Computed values

Compound, Symmetry, Case, Functional, Result, measured
CdNi(CN)4, I4/mmm, -, DFT (r2SCAN), net magnetization 0.00 μB per atom, -
VP2O7, P-1, -, DFT-PBE, net magnetization 0.10 μB per atom, -
CuGaGeS4, I-4, -, r2SCANh, volume per atom 20.4 Å³/atom, -
FrCaI3, Cmcm, -, r2SCAN+rVV10, calculated band gap 3.85 eV, -
Zr2FeCoSb2, P-4m2, -, DFT-PBE, mass density 7.80 g cm⁻³; energy above the convex hull of competing phases -84 meV/atom; cohesion energy 5.21 eV atom⁻¹; D(EF) 0.57 per eV per atom, -
β-Mg3As2, P-3m1, -, "r2SCAN, quasi-harmonic to first order", "average linear CTE at room temperature (r2SCAN) 17.8 ppm/K; average Grüneisen parameter at room temperature (r2SCAN) 1.68; coefficient of thermal expansion αa in the a direction at room temperature calculated with r2SCAN 15.3 ppm/K; axial thermal expansivity along b at room temperature from r²SCAN 15.3 ppm/K; αc (300 K, r²SCAN) 22.7 ppm/K", -
LaMgAgP2, P3m1, -, r2SCAN+rVV10, mass density 5.05 g cm⁻³; energy above the convex hull of competing phases -26 meV/atom; cohesion energy 4.30 eV atom⁻¹, -
CoHNi3, Pm-3m, -, DFT-PBEsol, formation energy 0.02 eV atom⁻¹, -
Na2SbTl, Fm-3m, -, "PBEsol, harmonic", "lowest non-acoustic phonon frequency at Γ using the PBEsol functional (negative values denote imaginary modes) 30 cm⁻¹; PBEsol wavenumber of the highest mode at q = 0 with no LO-TO correction 162 cm⁻¹; lowest cell-doubling zone-boundary phonon frequency from PBEsol (imaginary frequencies given as negative) -32 cm⁻¹; PBEsol minimum phonon frequency ω_min (negative if imaginary, otherwise set to 0) -32 cm⁻¹; ω_max (PBEsol phonons) 183 cm⁻¹", -
CaHfN2, R-3m, -, DFT (r2SCAN), volume per atom 13.0 Å³/atom, -
thallium hexachlorostannate, Fm-3m, -, DFT (r2SCAN), formation energy -1.25 eV atom⁻¹, -
Ga4Ti, Im-3m, no spin, DFT (r2SCAN), formation energy 0.01 eV atom⁻¹, -
K2Nb2WO9, P21/m, -, DFT (r2SCAN), mass density 5.41 g cm⁻³; cohesion energy 6.04 eV atom⁻¹, -
cryolite-type potassium hexafluoroyttrate, P21/c, -, r2SCAN+rVV10, calculated band gap 7.40 eV, -
CsNpO4, Pbam, no spin, DFT (r2SCAN), volume per atom 18.8 Å³/atom, -
mercury(II) molybdate, I41/a, -, HSEsol, calculated band gap 3.08 eV, -
AsCsS4Zn, I-4, -, r2SCAN+rVV10, net magnetization 0.00 μB per atom, -
LaNiP, I41md, -, DFT (r2SCAN), net magnetization 0.00 μB per atom, -
La3O10Os2, C2/m, -, DFT (r2SCAN), formation energy -2.54 eV atom⁻¹, -
iron(II) niobate, P1, -, r2SCAN+U, calculated direct gap Eg^dir 1.74 eV, "FeNb2O6 (columbite, Pbcn): optical gap = 2.08 eV (Fe2+ to Nb5+ charge-transfer transition)"
CoI4Tl2, P21, -, r2SCAN+U, mass density 5.63 g cm⁻³; energy above the convex hull of competing phases -22 meV/atom, -
Co5F12Li2, P-1, -, DFT-PBE, mass density 4.03 g cm⁻³; energy above the convex hull of competing phases 34 meV/atom; cohesion energy 4.17 eV atom⁻¹, -
Ba2Br6Ca, Fm-3m, -, DFT-PBE, formation energy -2.00 eV atom⁻¹, -
2H-barium manganite, P63/mmc, -, hybrid DFT (HSE06), net magnetization 0.00 μB per atom, -
LaO4SrV, C2, -, r2SCAN+U, calculated direct gap Eg^dir 1.26 eV, -
Hf2O6Sb, P-1, -, hybrid DFT (HSE06), calculated direct gap Eg^dir 3.33 eV, -
Rb3ZrF7, P4/mbm, -, DFT (r2SCAN), calculated direct gap Eg^dir 5.57 eV, -
Hg3O2Cl2, P-1, "scheme: MBD-FI, parts: molecules", PBE+MBD-FI, average atomic volume at the PBE+MBD-FI level of theory 23.33 Å³/atom; dispersion-corrected DFT lattice energy E_lat (PBE+MBD-FI) 143.6 kJ/mol, Hg3O2Cl2 (P21/c): volume = 19.73 Å³/atom (diffraction)
NbW, Fd-3m, -, DFT (r2SCAN), modulus of rigidity (G) 76 GPa; modulus of elasticity 207 GPa, -
Fe4Pt, R-3m, -, DFT (r2SCAN), largest site-resolved magnetic moment 3.05 μ_B; spontaneous magnetization 2.22 T; absolute value of the spin polarization at EF 46 %; energy gain of the FM state over the most stable alternative spin configuration 108 meV per magnetic atom, -
thorium nitride bromide, P4/nmm, -, HSE06+D3, calculated direct gap Eg^dir 3.65 eV; mass density 8.95 g cm⁻³; energy above the convex hull of competing phases -336 meV/atom, -
Li4O7V2, P1, -, r2SCAN+U, calculated band gap 3.87 eV, -